r²SCAN run on NaClO4 (I-42m) finished: V/N = 13 Å³/atom; vs experiment: NaClO4 (Cmcm): volume = 13.58 Å³/atom (diffraction)
HSE06 run on CdPoO3 (R-3) finished: theoretical VBM–CBM gap = 2.6 eV
r2SCAN+U run on MnNaF3 (R3m) finished: V/N = 14 Å³/atom; vs experiment: MnNaF3 (Pnma): volume = 12.76 Å³/atom (diffraction)
HSE06 run on SnYK (Pnma) finished: theoretical min. direct gap = 1.22 eV
r²SCAN run on cubic SiP2 finished: mass per unit volume = 3.18 g/cm^3, energy relative to the most stable decomposition products = 14 meV atom⁻¹, cohesive energy = 3.96 eV per atom, D(EF) = 0.12 per eV per atom
optB86b-vdW run on rhombohedral BiAlO3 (R3c) finished: total magnetic moment per atom = 0.0 μB per atom
r2SCAN+rVV10 run on SrBrCl (P3m1) finished: V/N = 34 Å³/atom
r²SCAN run on CoMn6Ge6 (P6/mmm) finished: total magnetic moment per atom = 1.3 μB per atom
r²SCAN run on GdFe2B2 (I4/mmm) finished: mass per unit volume = 7.85 g/cm^3, cohesive energy = 5.45 eV per atom, D(EF) = 0.33 per eV per atom
r2SCAN+U run on NiSrSi2O6 (C2/c) finished: total magnetic moment per atom = 0.0 μB per atom
r²SCAN run on MnBiBa3F5 (R-3m) finished: r²SCAN-calculated μ_0M_s = 0.00 T
r²SCAN run on Pb2Ag5O6 (P1) finished: V/N = 15 Å³/atom; vs experiment: Pb2Ag5O6 (P-31m): volume = 15.03 Å³/atom (diffraction)
HSE06 run on PbS (Pnma) finished: theoretical min. direct gap = 1.75 eV; vs experiment: PbS (rocksalt, Fm-3m): smallest direct gap = 0.41 eV (300 K)
r²SCAN run on CuLi2N (P6/mmm) finished: mass per unit volume = 3.54 g/cm^3, cohesive energy = 3.29 eV per atom, D(EF) = 0.044 per eV per atom
r²SCAN run on gamma-VH2 finished: mass per unit volume = 4.79 g/cm^3, energy relative to the most stable decomposition products = 46 meV atom⁻¹, cohesive energy = 3.35 eV per atom, D(EF) = 0.44 per eV per atom; vs experiment: density = 4.51 g/cm³, cohesive energy = 3.42 eV per atom
r2SCAN+rVV10 run on ZnMg2P2 (P-3m1) finished: V/N = 18 Å³/atom
r2SCAN+rVV10 run on CoK2Te2 (Ibam) finished: V/N = 34 Å³/atom
r²SCAN run on PbTh (I41/amd) finished: ΔEf = -0.4 eV per atom
r²SCAN run on (111)-oriented CsCl-type ZnLa surface (Pm-3m) finished: workfunction = 2.9 eV
r²SCAN run on Li2V5O7 (P-1) finished: ΔEf = -2.5 eV per atom
r²SCAN run on Mg2NiRh5B2 (P4/mbm) finished: theoretical VBM–CBM gap = 0.0 eV
r²SCAN run on Ir4YLaP4 (P4mm) finished: mass per unit volume = 11.26 g/cm^3, energy relative to the most stable decomposition products = 2 meV atom⁻¹, cohesive energy = 6.12 eV per atom, D(EF) = 0.35 per eV per atom
r²SCAN run on UBiO4 (C2/c) finished: maximum local magnetic moment = 0.90 μB, volume magnetization μ0M = 0.14 T, ferromagnetic stabilization energy relative to the lowest competing magnetic order = 2 meV per magnetic atom
r²SCAN run on TlHf3 (R3m) finished: shear modulus μ = 37 GPa, Young's modulus E = 99 GPa